First-principles data

| formula | symmetry | case | theory | remark | result | experiment |
|---|---|---|---|---|---|---|
| InAl3As2Sb2 | Cm | - | PBEsol | - | bulk elastic modulus 58 GPa | - |
| AgScSe₂ | I4̄2d | same cell size and shape as AgInSe₂ | AM05 | - | calculated bandgap 1.63 eV | - |
| CaGa2SiPN3 | Cm | - | SevenNet-0 (machine-learned potential) | doubtful: the cell and its end members may not have kept one structure | enthalpy of mixing ΔH_mix from the I4̄2m end members CaGa₂SiN₄ and CaGa₂SiP₄ 126.6 meV/atom | - |
| C49 zirconium disilicide | - | under 3 GPa pressure | r²SCAN | without LO-TO splitting | maximum zone-center phonon frequency (no LO-TO splitting) 465 1/cm | - |
| CsBaCl₃ | P4/mbm | - | DD-PBE0 | - | calculated bandgap 8.28 eV | - |
| CaZrCu₂ | P4/mmm | - | r²SCAN | doubtful | Fermi-surface average of v_F 3.125 10⁵ m/s; c-axis unscreened plasma energy 2.260 eV | - |
| YTeH | P6̄m2 | under uniaxial strain of -2.4% in the [0001] direction | r²SCAN | - | unit cell dimension a 4.029 Å; length of lattice vector c 4.129 Å; D_calc 6.223 g/cm^3; mean nearest-neighbor separation 2.587 Å; shortest Y–neighbor distance in the first coordination shell 2.326 Å; maximum distance from Y to its first-shell neighbors 2.326 Å | unstrained YTeH (P-6m2): a = 4.01 Å |
| magnesium orthosilicate | Fd3̄m | under uniaxial strain of -3% in the [111] direction | DD-RSH-CAM | - | calculated E_g^dir 9.221 eV | unstrained Mg2SiO4 (forsterite, olivine, Pnma): band gap 8.8 eV (approximate) |
| As₂OSeS | P1 | - | r2SCAN+D3(BJ) | doubtful: the cells may differ in a second way, such as a distortion that only some of them made, so their differences needn't come from the stated change | V/N 21.8 Å³ per atom | - |
| Au | Fm-3m | +3% uniaxial strain along [110] | HSE06 | - | calculated bandgap 0.00 eV | unstrained Au (Fm-3m): band gap 0 eV (a metal, no gap) |
| strontium carbide-II | C2/c | - | PBEsol | - | V/N 18.7 Å³ per atom | volume 19.25 Å³/atom (diffraction) |
| MnBeZn₂O₄ | I4̄2m | uniaxial strain ∥ [110]: -2.4%, transverse dimensions constant | r2SCAN+rVV10 | - | largest local magnetic moment (spin contribution) 4.134 μB; strain energy 4.731 meV/atom; σ_uniaxial (tensile > 0) -6.046 GPa | - |